Calculated properties

Cd3Zn3Se5Te in P3m1, #156 (+0.8% biaxial strain in the (0001) plane) was studied in Stillinger-Weber (force field), where its volume equals 26.3 Å³ per atom.
Within SevenNet-0 (machine-learned potential), La2Nb2SiO9 in C2/m is found to have a volume of 13.4 Å³ per atom.
Within PET-MAD-S 1.6 (machine-learned potential), Hf2TaB6 in P6/mmm is found to have a volume of 9.6 Å³ per atom.
LiScTaCoCu2Al3 in Pm, #6 (-0.8% biaxial strain in the (001) plane) was studied in r2SCAN, where its volume equals 14.9 Å³ per atom.
Pb3TaZr2O9 in P-3m1 was studied in MACE-MPA-0 (machine-learned potential), where its volume equals 14.5 Å³ per atom.
Nb in Im-3m, #229 (-2% uniaxial strain along [001]) was studied in LAK, where its volume equals 18.9 Å³ per atom. In experiments on unstrained Nb (Im-3m), the volume is 18.56 Å³/atom (diffraction).
Within PBEsol, VNb2WSi4 in Pmmm (at 12 GPa) is found to have a volume of 13.6 Å³ per atom.
the tantalum oxide TaO2 in P2_1/c, #14 was studied in MS0, where its volume equals 11.6 Å³ per atom. In the lab, TaO2 (I41/a) shows a volume of 11.31 Å³/atom (diffraction).
Within HSE06+D3, C28H14S2 in P-1, #2 is found to have a volume of 10.5 Å³ per atom. Experiment gives it a volume of 10.58 Å³/atom (297 K, diffraction).
the niobium molybdenum selenide NbMoSe4 in P-3m1, #164 was studied in LDA, where its volume equals 20.2 Å³ per atom.
Within r2SCAN, the potassium silver platinum fluoride KAgPtF6 in P312, #149 is found to have a volume of 17.5 Å³ per atom.
Within MACE-MPA-0 (machine-learned potential), Ga3Al2N4P in R3m, #160 (at 9 GPa) is found to have a volume of 11.9 Å³ per atom.
Within PBEsol, calcium ferrite-type NaTi2O4 is found to have a volume of 10.4 Å³ per atom. As measured, NaTi2O4 (Pnma) has a volume of 10.51 Å³/atom (diffraction).
Within GFN1-xTB (tight binding), the titanium sulfide TiS in P-6m2, #187 (at 8 GPa) is found to have a volume of 14.6 Å³ per atom. As measured, TiS (R-3m) at ambient pressure has a volume of 14.86 Å³/atom (diffraction).
Nb2Re2S5Te3 in P3m1, #156 (+1% biaxial strain in the (0001) plane) was studied in rev-vdW-DF2, where its volume equals 20.7 Å³ per atom.
Within SevenNet-l3i5 (machine-learned potential), the gold selenide Au2Se in Cmcm, #63 is found to have a volume of 24.8 Å³ per atom.